Simulation summary

formula & space group & case & theory & mean atomic volume [Å3/atom] & lab value \\
\hline
ditantalum silicide & I4/mcm & (100) biaxial strain, ε = -1% & MACE-MPA-0 (machine-learned potential) & 16.0 & - \\
GeN$_{4}$Si$_{2}$ & Pm & (100) biaxial strain, ε = +0.75% & PBE & 11.4 & - \\
BiCo$_{4}$Li$_{3}$O$_{8}$ & C2/m & - & PBE+U & 10.2 & - \\
CaO$_{6}$PbSrTi & I$\bar{4}$ & - & PBEsol & 12.8 & - \\
C$_{3}$NbTa$_{2}$ & Immm & - & MACE-MPA-0 (machine-learned potential) & 11.3 & - \\
tantalum digermanide & P6$_{2}$22 & (0001) biaxial strain, ε = +1.5% & PBEsol & 16.2 & unstrained TaGe2 (P6222): volume 15.79 Å³/atom (diffraction) \\
ZnIn2Te4 & I-4 & - & AM05 & 33.2 & - \\
alpha-ferrous sulfate & Cmcm & AFM, alternating (110) planes & PBE & 12.1 & FeSO4 (Pnma): volume 11.81 Å³/atom (293 K, diffraction) \\
FeGe$_{2}$O$_{8}$Zn$_{3}$ & P2$_{1}$/c & - & PBE+U & 11.7 & - \\
GeHf & Fm$\bar{3}$m & - & MACE-MPA-0 (machine-learned potential) & 19.9 & - \\
ordered Ga$_{0.5}$Al$_{0.5}$As & Cm & - & GFN1-xTB (tight binding) & 22.8 & - \\
SnZnSe2 & P-6m2 & - & rev-vdW-DF2 & 30.6 & - \\
Dy$_{3}$Ga$_{2}$Ni$_{6}$ & Im$\bar{3}$m & - & PBE & 15.9 & - \\
Si$_{5}$Sn & P2$_{1}$/m & (001) biaxial strain, ε = +2% & GFN1-xTB (tight binding) & 24.0 & - \\
C$_{3}$NTi$_{4}$ & Pm$\bar{3}$m & - & PBE & 10.0 & - \\
CdSe$_{2}$Sn & P4/nmm & - & rev-vdW-DF2 & 33.0 & - \\